First-principles data

With CHGNet 0.3.0 (machine-learned potential), we obtain for SnPb3Te4 (C2/m) (biaxial ε_∥ = -0.5%, (001) plane) an energy relative to the unstrained cell of 0.072 meV/atom and a mean in-plane stress, positive in tension of -0.097 GPa.

Calculations on SnP (R-3m) with r2SCAN+D3(BJ) yield a volume of 26.7 Å³/atom.

With LDA+SOC, we obtain for UGeS (I4/mmm) a density of states within about 0.2 eV of the Fermi level of 1.598 states/eV per atom, a largest spin moment on one atom of 0.979 μB and a largest orbital moment on one atom, in size of 1.482 μB. Experimentally, UGeS (ZrSiS type, P4/nmm) has an ordered moment of 1.3 μB (for U).

Calculations on ZrAu3NaTe4 (P-42m) with GGA-PBEsol yield a formation energy of -0.32 eV/atom.

Calculations on MoAlNb2 (Fm-3m) with SevenNet-l3i5 (machine-learned potential) yield a bulk modulus of 190 GPa.

Calculations on SnGeSi8 (Imm2) (+1% uniaxial strain along [001]) with HSE yield a calculated band gap of 0.85 eV.

With HSE, we obtain for BaGe2As2 (P42mc) a volume of 26.7 Å³/atom. Experiment gives it a volume of 26.26 Å³/atom (diffraction).

Calculations on Ga2TeSe (P3m1) (P3m1 atomic arrangement with 33% mixed pairs) with DFT-LDA yield a calculated band gap of 0.18 eV. When GaTe0.5Se0.5 (alloy, monoclinic, C2/m) is measured, the band gap is 1.8 eV (nanostructure, photoluminescence).

Calculations on Ca2Zn6SiGe (Amm2) with optB88-vdW yield a density of states within about 0.2 eV of the Fermi level of 0.271 states/eV per atom.

With r²SCAN, we obtain for Al2PtTi (P21/m) a density of states within about 0.2 eV of the Fermi level of 0.478 states/eV per atom.

With r2SCAN+rVV10, we obtain for Sr2ZrPt3Sb4 (P-4m2) (-2.4% biaxial strain in the (001) plane) a density of states within about 0.2 eV of the Fermi level of 0.442 states/eV per atom.

With HSE, we obtain for In3Co2Y3 (P-62m) a calculated band gap of 0.00 eV.

With r²SCAN, we obtain for ZrTiIr4Cu2 (P4/mmm) (at 8 GPa) a calculated band gap of 0.00 eV.

With PET-OMat-S (machine-learned potential), we obtain for CuNi5Sb2 (R-3m) a formation energy of -0.09 eV/atom.

With DFT-LDA, we obtain for Au3Sr (R-3m) a density of states within about 0.2 eV of the Fermi level of 0.313 states/eV per atom and a mean Fermi velocity of 8.139 10⁵ m/s.

Calculations on SnCoMn (I4mm) with HISS (remark: doubtful) yield a bulk modulus of 86 GPa.

Calculations on ZnPb3S4 (Pmn21) with HSE yield a volume of 25.6 Å³/atom.

With PET-OMat-S (machine-learned potential), we obtain for CaRbSbCl6 (P312) a shear modulus (Hill average) of 4.73 GPa, a Young's modulus (Hill average) of 12.59 GPa, an elastic constant C11 of 25.22 GPa, an elastic constant C12 of 15.04 GPa, an elastic constant C13 of 7.87 GPa and an elastic constant C33 of 12.03 GPa.

With r2SCAN+D3(BJ), we obtain for Cd2Cu2Pd (R-3m) a density of states within about 0.2 eV of the Fermi level of 0.287 states/eV per atom.

With GGA-PBEsol, we obtain for ZnPd2Ag (P4/mmm) (input structure in space group P4/mmm) a volume of 14.6 Å³/atom.

Calculations on HgNiC6N6 (Fm-3m) with SG4 yield a lowest optical phonon at the zone centre (negative if imaginary) of 33.04 cm⁻¹, a mean electronic relative permittivity of 2.685, a long-wavelength refractive index (mean over directions) of 1.639 and a birefringence (extraordinary less ordinary index) of 0.000.

Calculations on MoIrO5 (Amm2) (6 GPa) with r²SCAN yield a longest distance from O to its first shell of neighbours of 2.054 Å and a change in volume of -2.624 %.

With r²SCAN, we obtain for Ir7In (Fm-3m) (on the lattice of Pt7In) a bulk modulus of 235 GPa.

With GGA-PBEsol, we obtain for Mo3Al2C (P4132) (+1.5% biaxial strain in the (110) plane) a volume of 13.5 Å³/atom.